| crystal | space group | measured | theory | result |
|---|---|---|---|---|
| Sc-Ag compound ScAg2 | I4/mmm, no. 139 | - | MACE-MPA-0 (a learned potential that was trained on PBE), at its own relaxed structure and not DFT's | formation enthalpy -0.31 eV atom⁻¹ |
| calcium tin oxide (CaSnO3) | Pnma, no. 62 | volume 12.42 Å³/atom (diffraction) | MS2 | volume per atom 12.5 Å³ per atom |
| cesium cadmium gold sulfide (CsCdAuS2) | Cmme, no. 67 | volume 27.93 Å³/atom (diffraction) | optB86b-vdW | volume per atom 27.8 Å³ per atom |
| rhenium silicide (Re4Si7) | Cm, no. 8 | - | rev-vdW-DF2 | formation enthalpy -0.38 eV atom⁻¹ |